Computed values

Calculations on the (001) surface plane of Au7CdAl2 [No. 139] with r²SCAN yield a work function of 4.23 eV. With r²SCAN, we obtain for the (021) surface plane of tricobalt boride [No. 62] a work function of 4.75 eV. With r²SCAN, we obtain for the (010) surface of Zr3PbC [Cmcm] a work function of 4.32 eV. Calculations on the (120) surface of Mn3CoRu2As3 [Amm2] with r²SCAN yield a work function of 4.28 eV. With r²SCAN+rVV10, we obtain for the (210) surface plane of RuSb [No. 62] a work function of 4.82 eV. Calculations on the (10-12) surface plane of Sc2MgN [No. 194] with LDA yield a work function of 3.28 eV. Measurements on In (I4/mmm) find a work function of 4.1 eV (approximate). Calculations on the (101) surface plane of indium [No. 139] with r²SCAN yield a work function of 3.91 eV. With r²SCAN, we obtain for the (011) surface plane of MnP-type RhSb a work function of 4.66 eV. With r²SCAN, we obtain for the (101) surface plane of HfIrCu [No. 63] a work function of 4.32 eV. Calculations on the (10-14) surface plane of ordered Hf0.5Ti0.5C [No. 166] with PBEsol yield a work function of 4.40 eV. With r²SCAN, we obtain for the (010) surface plane of YAlGe [No. 63] a work function of 4.22 eV. Calculations on the (100) surface plane of LaCo8Si5 [No. 140] with r²SCAN yield a work function of 3.74 eV. With r²SCAN, we obtain for the (10-17) surface of Sc2GeSe [R-3m] a work function of 4.30 eV. With r²SCAN, we obtain for the (103) surface plane of YZrRu2 [No. 123] a work function of 3.44 eV. Calculations on the (201) surface of Zr2TaGe2 [P4/mbm] with r²SCAN yield a work function of 4.20 eV. With r²SCAN, we obtain for the (100) surface of Cu9Au5 [C2/m] a work function of 4.71 eV. Calculations on the (001) surface of PrNiGe2 [Cmcm] (no spin) with r²SCAN yield a work function of 3.94 eV. With r²SCAN, we obtain for the (010) surface plane of Fe4Ir3 [No. 12] a work function of 4.94 eV. Calculations on the (131) surface plane of Ti6C5 [No. 12] with LDA yield a work function of 4.29 eV. In experiments on the (110) surface of Rh (Fm-3m), the work function is 4.8 eV ((110) face). With r²SCAN, we obtain for the (110) surface plane of fcc rhodium metal a work function of 4.49 eV. Calculations on the (201) surface plane of ScHf3N4 [No. 12] with r²SCAN yield a work function of 2.86 eV. Calculations on the (10-10) surface plane of D019 Fe3Ge [No. 194] with r²SCAN yield a work function of 4.65 eV. With r²SCAN, we obtain for the (10-12) surface plane of Hf3Ta2Ge3 [No. 193] a work function of 4.14 eV. Calculations on the (100) surface plane of ordered Ta0.5Nb0.5O2 [No. 80] with r²SCAN yield a work function of 4.04 eV. Calculations on the (10-10) surface plane of Y3GaN2 [No. 194] with r²SCAN+rVV10 yield a work function of 2.66 eV. Calculations on the (010) surface plane of La5Ni2Al3 [No. 63] (without spin polarization) with r²SCAN yield a work function of 2.58 eV. Calculations on the (10-10) surface plane of Hf6PtSn2 [No. 189] with r²SCAN yield a work function of 4.19 eV. Calculations on the (211) surface of Ti2NbGe2 [P4/mbm] with r²SCAN yield a work function of 4.22 eV. Calculations on the (201) surface plane of Y2Zr2N3 [No. 12] with r²SCAN yield a work function of 3.17 eV. With r²SCAN, we obtain for the (100) surface plane of Nd11Ir4In9 [No. 65] a work function of 2.75 eV. With r²SCAN, we obtain for the (10-10) surface plane of Hf5CSb3 [No. 193] a work function of 4.14 eV. With r²SCAN, we obtain for the (20-1) surface of Pd16B3 [C2/c] a work function of 4.63 eV.